Simulation summary

ordered PbTe₀.₂₅Se₀.₇₅ (Pm-3m)
functional: DFT-PBE
volume: 31.5 Å³ per atom

pyrite PdSe₂
functional: SevenNet-0 (machine-learned potential)
volume: 20.3 Å³ per atom
observed: PdSe2 (Pbca): volume = 21.20 Å³/atom (diffraction)